Calculated properties

EAM (force field) run on fcc elemental silver finished: volume = 17.1 Å³ per atom [measured: volume = 16.87 Å³/atom (diffraction)]
r2SCAN meta-GGA run on orthorhombic VTaTi2Ge4Si4 [No. 21] finished: volume = 14.6 Å³ per atom
MACE-MPA-0 (machine-learned potential) run on cubic Bi3Ag4Li8Sb [No. 215] finished: volume = 19.4 Å³ per atom
PBEsol+D3 run on Hg2Al3InTe8 [C2] finished: volume = 31.7 Å³ per atom
r2SCAN meta-GGA run on CuZn2InSe4 [Fmm2] finished: volume = 23.7 Å³ per atom
DFT (PBEsol) run on tetragonal NbTaAl2Sr4O12 [No. 139] finished: volume = 12.0 Å³ per atom
PET-MAD-S 1.6+D3(BJ) (machine-learned potential) run on orthorhombic Mo2SSe3 [No. 31] finished: volume = 20.1 Å³ per atom
DFT-LDA run on monoclinic GeCSi10 [No. 8] finished: volume = 18.0 Å³ per atom
MACE-MPA-0 (machine-learned potential) run on monoclinic SnGa2Cd3O8 [No. 8] finished: volume = 13.4 Å³ per atom
DFT (PBE) run on orthorhombic WTa [No. 74] finished: volume = 17.1 Å³ per atom
SevenNet-0 (machine-learned potential) run on Na2PdF4 [P21/c] finished: volume = 14.6 Å³ per atom
SevenNet-l3i5 (machine-learned potential) run on ScYN2 [P4/mmm] finished: volume = 13.3 Å³ per atom